First-principles data

L21 MnCo2Ge, -1.5% biaxial strain in the (001) plane | r2SCAN | net magnetization 1.25 Bohr magnetons per atom; vs measured: unstrained MnCo2Ge (Fm-3m): saturation moment per atom 1.278 μB (saturation magnetisation)
Sc2MnGeO6 (R3, rhombohedral) | PBEsol | net magnetization 0.50 Bohr magnetons per atom
Ir3Fe (P6_3/mmc, hexagonal) | r2SCAN (remark: not the ground state) | net magnetization 0.80 Bohr magnetons per atom
Mn2CoSn (F-43m, cubic) | PBEsol (remark: doubtful) | net magnetization 0.75 Bohr magnetons per atom; vs measured: saturation moment per atom 0.745 μB (polycrystal, 5 K, SQUID)
Rh4NiCu (P3m1, trigonal) | SCAN+rVV10 | net magnetization 0.39 Bohr magnetons per atom
FeNiP (P-62m), on the lattice of FeNiAs | BEEF-vdW | net magnetization 0.79 Bohr magnetons per atom
Ni9AlSn2 (I4/mmm), I4/mmm order with 56% unlike pairs | PBEsol | net magnetization 0.04 Bohr magnetons per atom
Ti2VS4Te2 (P3m1, trigonal), on the lattice of W2VS4Te2 | optPBE-vdW | net magnetization 0.11 Bohr magnetons per atom
Mg4Co (Ibam, orthorhombic) | PBEsol (remark: doubtful) | net magnetization 0.19 Bohr magnetons per atom
Dy2Pt5Si2 (P4/mmm, tetragonal) | r2SCAN | net magnetization 1.07 Bohr magnetons per atom
NiO, sheet, on the lattice of SnO | PBEsol (remark: doubtful) | net magnetization 0.34 Bohr magnetons per atom
NpOs2 (Fd-3m, cubic) | WC | net magnetization 0.00 Bohr magnetons per atom; vs measured: saturation moment per atom 0.1467 μB (bulk magnetization)
Ti2Ag (Cmcm) | HSE06 | net magnetization 0.68 Bohr magnetons per atom
LuFeNO (P4/mmm, tetragonal) | OFR2 | net magnetization 0.98 Bohr magnetons per atom
Ta3Ir4Co (P4/mmm, tetragonal), on the lattice of Ta3Ir4Al | SOGGA | net magnetization 0.31 Bohr magnetons per atom
Mn3Si (Fm-3m) | PBEsol (remark: doubtful) | net magnetization 0.27 Bohr magnetons per atom
β-O (R-3m), -1% biaxial strain in the (0001) plane | r²SCAN+D3(BJ)+SOC | net magnetization 1.00 Bohr magnetons per atom
Sc5Co4Pb (P4/mmm, tetragonal) | BLYP+SOC | net magnetization 0.04 Bohr magnetons per atom
ordered MnAl0.5Ga0.5 (P4/mmm, tetragonal) | LDA (remark: doubtful: it relaxed to a cell whose proportions differ from the given one's by over 8%) | net magnetization 1.07 Bohr magnetons per atom
CrMnF6 (R-3, rhombohedral) | r2SCAN | net magnetization 0.12 Bohr magnetons per atom
NaAgMnTe2 (Cm), at 1 GPa | HSE06 | net magnetization 0.00 Bohr magnetons per atom
alpha-bismuth ferrite, -1% biaxial strain in the (11-20) plane | HSE06 | net magnetization 0.00 Bohr magnetons per atom; vs measured: BiFeO3 (perovskite): saturation moment per atom 0.01 μB (in a saturating field, 5 K, weak ferromagnetism of canted antiferromagnet, epitaxial film, SQUID magnetometry)
PtNi7 (P-6m2), on the lattice of CoNi7 | LDA | net magnetization 0.55 Bohr magnetons per atom
CoPd4Zn (P4/mmm, tetragonal), at 12 GPa | LDA | net magnetization 0.44 Bohr magnetons per atom
RbFeAlF6 (Imma, orthorhombic) | r2SCAN | net magnetization 0.00 Bohr magnetons per atom
PtPdCo6Si4 (Pm) | r²SCAN+rVV10 | net magnetization 0.40 Bohr magnetons per atom
MgCuZn2O4 (I-42m, tetragonal) | PBEsol+SOC | net magnetization 0.12 Bohr magnetons per atom
Pd3PtNi6 (Pm, monoclinic), Pm order with 54% unlike pairs | r²SCAN+rVV10 | net magnetization 0.62 Bohr magnetons per atom
Ti2CoMg (F-43m, cubic) | WC | net magnetization 0.31 Bohr magnetons per atom
MnFe3Co3Pt (P4mm, tetragonal), -1% biaxial strain in the (001) plane | PBEsol (remark: not the ground state) | net magnetization 1.90 Bohr magnetons per atom
MnAu4Mg3 (I4/mmm, tetragonal), +2.25% biaxial strain in the (001) plane | PBEsol | net magnetization 0.50 Bohr magnetons per atom
Fe7InN2 (Fm-3m, cubic), +1.5% biaxial strain in the (001) plane | r2SCAN (remark: doubtful) | net magnetization 1.73 Bohr magnetons per atom